Simulation summary

When Al$_{8}$CO$_{4}$N$_{4}$ (space group P3) is calculated with HSE06, the computed energy gap is 4.44 eV.

When Al$_{4}$MgO$_{7}$ (space group C2/c) is calculated with HSEsol, the computed energy gap is 6.15 eV.

We ran HSE06 on As2Se3 (space group Cc) and found that its computed energy gap is 1.89 eV. Experiment gives As2Se3 (amorphous) an optical gap of 1.75 eV (approximate).

We ran HSE06 on Rb7LiHf22Te48 (space group P1) and found that its computed energy gap is 0.38 eV.

We ran r2SCAN on Ti2AuGa5 (space group P4/mmm) and found that its computed energy gap is 0.00 eV.

When CsSrMnCrN4 (space group P21) is calculated with r2SCAN, the computed energy gap is 0.00 eV.

When Tl$_{3}$Sr$_{5}$H (space group I4/mcm) is calculated with r2SCAN, the computed energy gap is 0.00 eV.

When Lu12AuTa3O28 (space group P-1) is calculated with r2SCANh, the computed energy gap is 2.41 eV.

We ran r2SCANh on Sn$_{8}$ZnSr$_{7}$O$_{24}$ (space group P4mm) (spin-restricted) and found that its computed energy gap is 3.19 eV.

We ran DD-r2SCANH with spin-orbit coupling on ZrPbO$_{3}$ (space group R-3) and found that its computed energy gap is 4.47 eV.

We ran PBEsol on Mo$_{2}$Na$_{2}$O$_{7}$ (space group C2/m) and found that its computed energy gap is 2.97 eV.

We ran HSE06 on PaGdO$_{4}$ (space group R-3m) and found that its computed energy gap is 4.99 eV.

We ran DD-r2SCANH with spin-orbit coupling on NbCd$_{2}$Li$_{3}$O$_{6}$ (space group Fddd) and found that its computed energy gap is 5.25 eV.

When Ta9W6TlIn2 (space group Cmcm) is calculated with r2SCAN, the computed energy gap is 0.00 eV.

We ran r2SCAN on NdCoAsO (space group P4/nmm) (remark: 4f levels left out) and found that its computed energy gap is 0.00 eV. Experimentally, it has a band gap of 0 eV (metallic, no gap).

When Ga$_{2}$Cu$_{9}$IrNi$_{4}$ (space group Cmmm) is calculated with HSE06, the computed energy gap is 0.00 eV.

We ran G0W0 with spin-orbit coupling on AlCa$_{3}$LiAs$_{2}$S$_{2}$ (space group P2/m) and found that its computed energy gap is 2.27 eV.

We ran HSE06 on Ge5TeSe4 (space group C2/m) and found that its computed energy gap is 0.34 eV.

We ran HSE06 on WSeS (space group P-3m1) and found that its computed energy gap is 0.97 eV. When WSeS (P3m1) is measured, the optical gap is 1.9 eV (film, 1 layer, 0 K, photoluminescence).

When Sn$_{4}$Ra$_{9}$O$_{17}$ (space group I-4) is calculated with HSE06, the computed energy gap is 3.26 eV.

When OsK$_{2}$O$_{4}$ (space group I4/mmm) is calculated with r2SCAN, the computed energy gap is 0.00 eV.

We ran r2SCAN on NaSr4SiS4 (space group P-42m) and found that its computed energy gap is 0.58 eV.

We ran r2SCANh on ZnDyAsO (space group R-3m) (remark: 4f levels left out) and found that its computed energy gap is 1.46 eV.

We ran an optimally tuned hybrid with spin-orbit coupling on GaCsSe$_{2}$-mC64 and found that its computed energy gap is 3.62 eV.